Calculated properties

Compound & Space group & Case & Functional & Remark & Result & experimental value \\
\hline
monoclinic ordered Ga1.5Al0.5O3 & Cm, #8 & -1% strain applied along the [010] axis & PBEsol & - & average volume per atom 10.3 Å^3/atom & - \\
NiAs-type titanium monoantimonide & - & - & PBEsol & - & average volume per atom 21.3 Å^3/atom & volume = 22.91 Å³/atom (diffraction) \\
diantimony tritelluride (Sb2Te3) & - & isolated sheet, ε_biax = +1.5% in plane & PBE & - & mean nearest-neighbour distance 3.062 Å; geometric thickness (center to center of the outermost atoms) 7.295 Å; shortest bond length from Sb to its first coordination sphere 3.028 Å; longest Sb bond length in the first coordination shell 3.199 Å & - \\
CoCu2 & Fm-3m & - & PBE & - & average volume per atom 14.0 Å^3/atom & - \\
chalcopyrite magnesium silicon nitride & - & under biaxial strain of -2.4% in the (001) plane & r2SCAN & - & a 4.477 Å; lattice parameter c 8.294 Å; theoretical density 3.212 g/cc; mean nearest-neighbour distance 1.825 Å; shortest bond length from Si to its first coordination sphere 1.746 Å; longest Si bond length in the first coordination shell 1.746 Å & unstrained MgSiN2 (Pna21): density = 3140 kg/m³ (ceramic, 300 K) \\
NbMoS4 & - & sheet, -2% biaxial strain in its plane & GFN1-xTB (tight binding) & - & density of electronic states g(E) within roughly 0.2 eV on either side of the Fermi level 0.746 states/eV per atom; strain energy per atom 7.061 meV atom⁻¹; avg. in-plane σ2D (tension > 0) -2.032 N/m & - \\
rhombohedral Al3 N8 V3 & R-3m, #166 & under biaxial strain of -1.5% in the (0001) plane & PET-MAD-S 1.6+D3(BJ) (machine-learned potential) & - & average volume per atom 9.4 Å^3/atom & - \\
rhombohedral Al6 Ga1 N7 & R3m, #160 & under biaxial strain of -3% in the (0001) plane & PBEsol & - & hole conductivity effective mass (directional harmonic mean) 0.703 mₑ; strain energy per atom 31.08 meV atom⁻¹; direction-averaged in-plane stress σip (positive for tension) -16.25 GPa & - \\
rock-salt PbSe & Fm-3m & - & r2SCAN & - & average volume per atom 29.5 Å^3/atom & volume = 28.71 Å³/atom (diffraction) \\
D022 tantalum trialuminide & - & - & PBE & - & theoretical density 6.819 g/cc; mean nearest-neighbour distance 2.729 Å; a 3.859 Å; lattice parameter c 8.566 Å; mean Ta-site bond distance (CN = 12) 2.831 Å & density = 6.74 g/cm³ (tetragonal, theoretical density), a = 3.84, c = 8.56 Å (DO22) \\
cubic Au1 Pd1 & Pm-3m, #221 & - & MACE-MPA-0 (machine-learned potential) & without LO-TO splitting & ω_max(Γ) 152 cm-1 & - \\
hexagonal gallium monosulfide (GaS) & P6_3mc, #186 & - & HSE06@PBE & - & theoretical Eg^dir 2.510 eV & GaS (phase not stated): smallest direct gap = 3.05 eV (single crystal, 77 K) \\
simple cubic elemental bismuth & - & - & PBEsol & - & average volume per atom 33.3 Å^3/atom & Bi (R-3m): volume = 35.38 Å³/atom (diffraction) \\
monoclinic Al1 B3 N4 & C2/m, #12 & pressure: 6 GPa & HSE06@PBE & - & theoretical bandgap energy 3.16 eV & - \\
ZrTa3Si8 & Amm2 & - & SevenNet-l3i5 (machine-learned potential) & - & average volume per atom 15.5 Å^3/atom & - \\
trigonal Ge1 Pt6 Si2 & P31m, #157 & pressure: 8 GPa & PBEsol & - & average volume per atom 14.2 Å^3/atom & - \\
trigonal B1 Ge2 V1 & P3m1, #156 & - & r2SCAN & - & a 3.633 Å; lattice parameter c 5.337 Å; theoretical density 5.636 g/cc; mean nearest-neighbour distance 2.197 Å & - \\
Ni4Zn & R-3m & -1.6% uniaxial strain along [0001] & MACE-MPA-0 (machine-learned potential) & - & average volume per atom 11.3 Å^3/atom & - \\
Cd3BeZnSeTe4 & C222 & - & PBE & - & average volume per atom 30.6 Å^3/atom & - \\
trigonal Cl1 Mn2 Sb1 & P3m1, #156 & same cell size and shape as Mn2AsCl & AM05 & - & density of electronic states g(E) within roughly 0.2 eV on either side of the Fermi level 1.191 states/eV per atom; mean Fermi speed 1.241 10⁵ m/s; spin polarization near EF -56.11 %; largest single-site spin moment (m_max) 3.846 μB & - \\
calcite-type ScBO3 & R-3c & +3.6% shear strain between [0001] and [1-100] & PBEsol & doubtful & hole conductivity effective mass (directional harmonic mean) 1.363 mₑ & - \\
trigonal zirconium disulphide (ZrS2) & P-3m1, #164 & pressure: 3 GPa & PBE+D3(BJ) & - & hole conductivity effective mass (directional harmonic mean) 0.433 mₑ; Hill shear modulus 38.82 GPa; polycrystalline Young's modulus (Hill) 96.01 GPa; single-crystal elastic constant C11 155.8 GPa; single-crystal elastic constant C12 34.56 GPa & - \\
In2Ga2Se3Te & P3m1 & -4.5% biaxial strain in the (0001) plane & PET-OMat-S+D3(BJ) (machine-learned potential) & - & strain energy per atom 29.81 meV atom⁻¹; direction-averaged in-plane stress σip (positive for tension) -3.909 GPa & - \\
Hg4ZnSeTe4 & I-4 & - & SCAN & doubtful: it includes the strain energy of another functional's geometry & formation energy -0.23 eV atom⁻¹ & - \\
W2ZrC3 & P-3m1 & - & PBE & - & formation energy -0.24 eV atom⁻¹ & - \\
orthorhombic As1 In3 P2 & Imm2, #44 & - & PBEsol & - & formation energy -0.20 eV atom⁻¹ & - \\
tetragonal ordered W0.75Mo0.25O3 & P4mm, #99 & - & WC & - & theoretical Eg^dir 0.147 eV & - \\
A15 trivanadium silicide & Pm-3n, #223 & - & PBEsol & doubtful: the average over energy may be far from the value at the Fermi level itself, and can even change the other way & density of electronic states g(E) within roughly 0.2 eV on either side of the Fermi level 1.519 states/eV per atom & - \\
gallium monoselenide (GaSe) & - & isolated sheet & r2SCAN & - & hole conductivity effective mass (directional harmonic mean) 2.754 mₑ; average in-plane Young's modulus Y2D 77.24 N/m & - \\
rhombohedral barium metatitanate & - & - & GW (G0W0 from PBE) & - & theoretical bandgap energy 4.25 eV & BaTiO3 (P4mm): band gap = 3.3 eV (n-type) \\
monoclinic ordered PtGe0.25Si0.75 & Pm, #6 & -0.5% strain applied along the [010] axis & PBEsol & - & a 5.640 Å; unit-cell edge length b 3.605 Å; lattice parameter c 5.982 Å; theoretical density 12.80 g/cc; mean nearest-neighbour distance 2.432 Å; shortest bond length from Pt to its first coordination sphere 2.410 Å & - \\
monoclinic O5 Pd1 Se2 & C2/c, #15 & -3% biaxial strain in (010), no Poisson relaxation & rev-vdW-DF2 & - & strain energy per atom 6.587 meV atom⁻¹; direction-averaged in-plane stress σip (positive for tension) -2.298 GPa & - \\